Computed values

Q: What does r²SCAN+SOC give for La$_4$AuBr$_5$ [C2/m]?
A: The density of states within about 0.2 eV of the Fermi level is 0.517 states/eV per atom.

Q: What does vdW-DF2 give for CoOsF$_6$ [R-3] (remark: doubtful: it includes the strain energy of another functional's geometry)?
A: The formation energy is -1.91 eV per atom.

Q: What does r2SCAN give for the neutral point defect Ga$_{\mathrm{Al}}$ in CaGa$_2$Al [Pnma] (vs. pure elements, 32 atoms/cell)?
A: The formation energy is -0.04 eV.

Task: estimate the AM05 result for the point defect In$_{\mathrm{Ga}}$ in CaZn$_3$Ga [I4mm] (substituted fraction x = 1/5).
Answer: density of states within about 0.4 eV of the Fermi level 0.406 states/eV per atom

Q: What does PET-OMAD-S (machine-learned potential) give for TaNb$_2$As [I-4]?
A: The formation energy is -0.42 eV per atom.

Q: What does PBEsol give for Ru$_2$CoNiGe$_4$ [Cm]?
A: The elastic Debye temperature is 387.8 K.

Task: estimate the HSE06 result for the point defect Ti$_{\mathrm{W}}$ in h-WO$_3$ [P6/mmm] (11.1% Ti doping) (remark: doubtful: the moment doesn't fit the electron count, so bands are partly filled on this k-mesh).
Answer: theoretical widest gap near the Fermi level 1.133 eV, theoretical gap between filled and empty levels 0.000 eV, net spin moment of the cell 0.999 μB and largest spin moment on one atom 0.396 μB
Experimentally, WO3 (P6/mmm) has a band gap of 2.81 eV (nanostructure, UV-vis diffuse reflectance).

Task: estimate the SevenNet-0 (machine-learned potential) result for Ba2Au [Fd-3m].
Answer: lowest optical phonon at the zone centre (negative if imaginary) 25.53 cm⁻¹

Q: What does r2SCAN give for Pb3SnSSe3 [R3m]?
A: The lattice constant a is 4.304 Å and the lattice constant c is 42.24 Å.

Q: What does PBEsol give for PtNi3 [P63/mmc]?
A: The density of states within about 0.4 eV of the Fermi level is 1.610 states/eV per atom, the spin polarisation near the Fermi level is -57.67 % and the largest spin moment on one atom is 0.717 μB.

Task: estimate the HSE06 result for the point defect Al$_{\mathrm{In}}$ in TlCu$_2$InCl$_6$ [R-3] (substituted fraction x = 1/4) (remark: doubtful: it includes the strain energy of another functional's geometry).
Answer: substitution energy -1.42 eV

Q: What does r2SCAN give for VGe$_2$ [Fmmm]?
A: The density of states within about 0.4 eV of the Fermi level is 0.448 states/eV per atom.

Q: What does vdW-DF2 give for Cs$_2$Cu$_2$Cd$_2$Se$_3$S [Cm] (remark: doubtful: the cell and its end members may not have kept one structure)?
A: The energy of mixing from CsCuCdSe2 and CsCuCdS2 in the Cmme structure is 1.836 meV/atom.

Q: What does EAM (force field) give for TiTaFeCo [F-43m]?
A: The bulk modulus is 162 GPa.

Task: estimate the PBEsol result for Cd4Te2SSe [Cm].
Answer: electron effective mass 0.06 electron masses

Q: What does r2SCAN give for a (100)-oriented surface of Ag$_2$CdGeS$_4$ [I-42m] (film 13.9 angstroms in thickness)?
A: The mean distance to the nearest neighbour is 2.318 Å, the distance between the film's outermost nuclei is 14.23 Å and the shortest distance between two atoms is 2.167 Å.